At the PET-MAD-S 1.6 (machine-learned potential) level, V3Zn2 in I4/mmm (remark: without LO-TO splitting) shows a highest zone-center phonon of 276 cm-1.

According to PBEsol, Ga1 Rh1 Zr1 in Pnma, #62 (remark: without LO-TO splitting) has a highest zone-center phonon of 273 cm-1.

According to PET-OMat-S (machine-learned potential), HfZr4Zn in P4/mmm (remark: without LO-TO splitting) has a highest zone-center phonon of 180 cm-1.

According to MACE-MPA-0 (machine-learned potential), Ga2 Mn3 Ni3 in Pmmm, #47 (remark: not the ground state; doubtful: it relaxed to a cell whose proportions differ from the given one's by over 8%; without LO-TO splitting) has a highest zone-center phonon of 264 cm-1.

According to GFN1-xTB (tight binding), Mo3 Nb1 S2 Se6 in P-6m2, #187 (remark: doubtful: it relaxed to a cell whose proportions differ from the given one's by over 8%; without LO-TO splitting) has a highest zone-center phonon of 352 cm-1.

According to SevenNet-0 (machine-learned potential), Ag1 Cl1 Rb2 in Cmcm, #63 (remark: without LO-TO splitting) has a highest zone-center phonon of 153 cm-1.

At the PET-OMat-S (machine-learned potential) level, Mo1 Ta7 in R-3m, #166 (remark: without LO-TO splitting) shows a highest zone-center phonon of 182 cm-1.

According to PBEsol, Ba4 Li1 Nb3 O12 in Im-3m, #229 (remark: without LO-TO splitting) has a highest zone-center phonon of 786 cm-1.

According to HSE06, Ca3CoO in Pm-3m (remark: doubtful; without LO-TO splitting) has a highest zone-center phonon of 283 cm-1.

At the LDA level, carbon bisulfide in P42/mnm, #136 (2 GPa) (remark: without LO-TO splitting) shows a highest zone-center phonon of 1525 cm-1. In experiments on CS2 (Cmce) at ambient pressure, the highest zone-centre phonon is 1530 cm⁻¹ (ATR infrared).

According to r²SCAN, Ag3 Ni1 in P4/mmm, #123 (remark: without LO-TO splitting) has a highest zone-center phonon of 214 cm-1.

At the PET-OMat-S (machine-learned potential) level, ScPd5In2 in I4/mmm (remark: without LO-TO splitting) shows a highest zone-center phonon of 206 cm-1.